Simulation summary

MnSn2 [I4/mcm], -1.2% biaxial strain in the (110) plane
functional: DFT-r2SCAN
magnetic moment per atom: 1.12 Bohr magnetons per atom

tetragonal Hf2Ru3N5 [#139], on the lattice of Hf2Ti3N5
functional: DFT-r2SCAN
magnetic moment per atom: 0.21 Bohr magnetons per atom

cubic Cr3IrN [#221]
functional: r2SCAN-L
magnetic moment per atom: 0.27 Bohr magnetons per atom

FeTeCl7 [P1], at 8 GPa
functional: DFT-r2SCAN
magnetic moment per atom: 0.56 Bohr magnetons per atom

tetragonal VCr2CoRh4 [#139], at 6 GPa
functional: DFT-PBEsol
remark: doubtful: the k-mesh, or the interpolation on it, may be too coarse
magnetic moment per atom: 0.17 Bohr magnetons per atom

rhombohedral H6VO3F3 [#160], at 3 GPa
functional: DFT-r2SCAN
magnetic moment per atom: 0.15 Bohr magnetons per atom

monoclinic MnPt2Co3 [#12]
functional: DFT-HSE06
magnetic moment per atom: 1.85 Bohr magnetons per atom

tetragonal Ca2CoOsO6 [#87]
functional: BEEF-vdW
magnetic moment per atom: 0.45 Bohr magnetons per atom
expt.: Ca2CoOsO6 (P21/c): saturation moment per atom 0.177 μB (powder, 5 K, SQUID hysteresis loop to 5 T)

FeCo10Ni [Pmm2], at 15 GPa
functional: DFT-r2SCAN
magnetic moment per atom: 1.67 Bohr magnetons per atom

tetragonal TiNb2Pb [#131]
functional: DFT-r2SCAN
magnetic moment per atom: 0.33 Bohr magnetons per atom

orthorhombic FeCo2Ni2Pt [#38], Amm2 order with 71% unlike pairs
functional: DFT-PBEsol
magnetic moment per atom: 1.28 Bohr magnetons per atom

BaCuF6 [R-3m]
functional: MS-PBEl
magnetic moment per atom: 0.12 Bohr magnetons per atom

orthorhombic Sr3Fe2O5 [#65]
functional: DFT-PBEsol
magnetic moment per atom: 0.57 Bohr magnetons per atom

orthorhombic Ca2RuO4 [#64], at 4 GPa
functional: DFT-r2SCAN
magnetic moment per atom: 0.29 Bohr magnetons per atom

rhombohedral Cr3Zn3O8 [#166], on the lattice of Mo3Zn3O8
functional: DFT-r2SCAN
magnetic moment per atom: 0.57 Bohr magnetons per atom

CuFeBr2I2 [P1], -1% biaxial strain in the (001) plane
functional: DFT-PBEsol
magnetic moment per atom: 0.00 Bohr magnetons per atom